Task: estimate the PET-OMAD-S (machine-learned potential) result for the (010) surface of Au3Pd2La3 (#63) (10.5 Å film).
Answer: γ_surf 0.84 J m⁻²

Task: estimate the rev-vdW-DF2 result for a freestanding sheet of thallium(I) oxide (Tl2O) (#166) (2 layers).
Answer: cleavage energy 0.30 J m⁻²

Task: estimate the WC result for Mg substituting for Si in chalcopyrite ZnSiP2 (I-42d) (1 in 10) (remark: doubtful: it includes the strain energy of another functional's geometry).
Answer: substitution energy E_sub 1.78 eV

Task: estimate the r2SCAN+rVV10 result for Zn replacing Al (Zn(Al)) in Al4CuRu3 (#123) (25% Zn).
Answer: average DOS within approximately ±0.4 eV of the Fermi level 0.572 states/eV per atom

Q: What does DFT (PBEsol) give for neutral antisite Pd on the Hf sublattice (Pd(Hf)) in Pd9Hf2Mg (#123) (24-atom cell, from the pure elements)?
A: The defect formation energy is 3.99 eV.

Q: What does PBEsol+DMFT give for CoIrGe2 (#225)?
A: The maximum dynamically screened moment of a d shell in the paramagnetic state is 0.893 μB and the maximum short-time (τ = 0) d-shell moment is 1.540 μB.

Task: estimate the hybrid DFT (HSE06) result for a neutral Zr vacancy defect (Vac(Zr)) in Nb3ZrC3 (#160) (28-atom cell).
Answer: average DOS within approximately ±0.4 eV of the Fermi level 0.430 states/eV per atom

Task: estimate the DFT (PBEsol) result for Mo replacing Ir (Mo(Ir)) (12-fold site) in Ir3Si (#140) (1 in 24).
Answer: average DOS within approximately ±0.4 eV of the Fermi level 0.623 states/eV per atom

Task: estimate the HSE12 result for the (100) surface of MgZnO2 (Pmma) (6.4 Å film).
Answer: electron affinity (EA) 2.03 eV

Task: estimate the OFR2 result for the (010) surface of IrGaAl4 (I41/amd) (10.5 Å film).
Answer: electron work function 4.47 eV

Q: What does DFT (r2SCAN) give for Au replacing Pd (Au(Pd)) in AgPdLa2Sb4 (#115) (1 in 4)?
A: The substitution energy E_sub is 0.22 eV.

Task: estimate the r2SCAN-L result for Te replacing Se (Te(Se)) (5-fold site) in BiBaSe3 (#2) (1 in 18).
Answer: calculated largest energy gap near the Fermi level 1.243 eV and calculated HOMO-LUMO gap 1.243 eV
In the lab, undoped BiBaSe3 (orthorhombic BiBaSe3 type, P212121) shows a band gap of 0.9 eV (powder, 300 K, diffuse reflectance).

Q: What does DFT (r2SCAN) give for the (10-10) surface of In3Cu2RhMg3 (#189) (6.6 Å film)?
A: The γ_surf is 0.90 J m⁻².

Task: estimate the DFT-LDA result for the (100) surface of AgLaOSe (#129) (10.2 Å film) (remark: doubtful: it includes the strain energy of another functional's geometry).
Answer: γ_surf 0.98 J m⁻²

Task: estimate the hybrid DFT (HSE06) result for the (001) surface of strontium monofluorophosphate (SrPO3F) (#14) (6.9 Å film).
Answer: calculated lowest direct band-gap energy E_dir 6.609 eV

Q: What does vdW-DF2 give for a neutral Ta vacancy (next to 13 Ta and 1 Ti) in Ti2Ta5 (I4/mmm) (35-atom cell)?
A: The average DOS within approximately ±0.4 eV of the Fermi level is 1.456 states/eV per atom.

Task: estimate the PBE0 result for AlGa2Sb3 (#25).
Answer: calculated largest energy gap near the Fermi level 1.590 eV and calculated HOMO-LUMO gap 1.590 eV

Task: estimate the DFT-LDA result for TaYN2O (#46) (remark: doubtful: it includes the strain energy of another functional's geometry).
Answer: enthalpy of formation -2.51 eV per atom

Q: What does DFT-LDA give for neutral antisite Al on the Ga sublattice (Al(Ga)) (site 2 of 2) in Al3Ga4Sb7 (#1) (28-atom cell)?
A: The calculated largest energy gap near the Fermi level is 0.545 eV and the calculated HOMO-LUMO gap is 0.545 eV.

Q: What does HISS+SOC give for a freestanding sheet of Pt4HfS4Se6 (#8) (2 layers) (remark: doubtful)?
A: The electron affinity (EA) is 4.63 eV.

Q: What does SCAN+rVV10 give for the (100) surface of CrB-type NbB (Cmcm) (9.8 Å film)?
A: The electron work function is 4.09 eV.
When NbB (Cmcm) is measured, the work function is 3.58 eV (extrapolated to 0 K from linear high-temperature dependence).

Task: estimate the DFT (PBEsol) result for Au4Y2Mg3 (#164).
Answer: volume 20.4 Å³/atom

Q: What does SevenNet-l3i5+D3(BJ) (machine-learned potential) give for Ga4In6As3P5Sb2 (#8)?
A: The bulk modulus B is 57 GPa.

Q: What does MACE-MPA-0 (machine-learned potential) give for CsRbAg6S4 (C2/m)?
A: The θD from the mean sound velocity is 116.0 K.

Task: estimate the PET-MAD-S 1.6 (machine-learned potential) result for neutral antisite Ag on the In sublattice (Ag(In)) in InAgCa2 (#225) (32-atom cell, from the pure elements).
Answer: defect formation energy 0.54 eV

Task: estimate the DFT (PBEsol) result for the (11-20) surface of GaPt3Sc4 (#166) (11.6 Å film).
Answer: average DOS within approximately ±0.2 eV of the Fermi level 0.614 states/eV per atom

Task: estimate the HISS result for the (001) surface of VOF (Pnma) (10.3 Å film).
Answer: magnetization M 0.67 μB/atom

Task: estimate the DFT (PBEsol) result for Cd2Hg3S2Se3 (Cm).
Answer: volume 27.3 Å³/atom

Q: What does hybrid DFT (HSE06) give for NiZrSi (#129) (remark: doubtful: it includes the strain energy of another functional's geometry)?
A: The enthalpy of formation is -0.93 eV per atom.

Task: estimate the hybrid DFT (HSE06) result for the (001) surface of Nb2Ta (#139) (4.9 Å film).
Answer: calculated band gap 0.00 eV

Q: What does hybrid DFT (HSE06) give for GaSrSi (#187)?
A: The calculated band gap is 0.00 eV.

Q: What does DFT (r2SCAN) give for the (001) surface of V10Mn (C2/m) (9.7 Å film)?
A: The calculated band gap is 0.00 eV.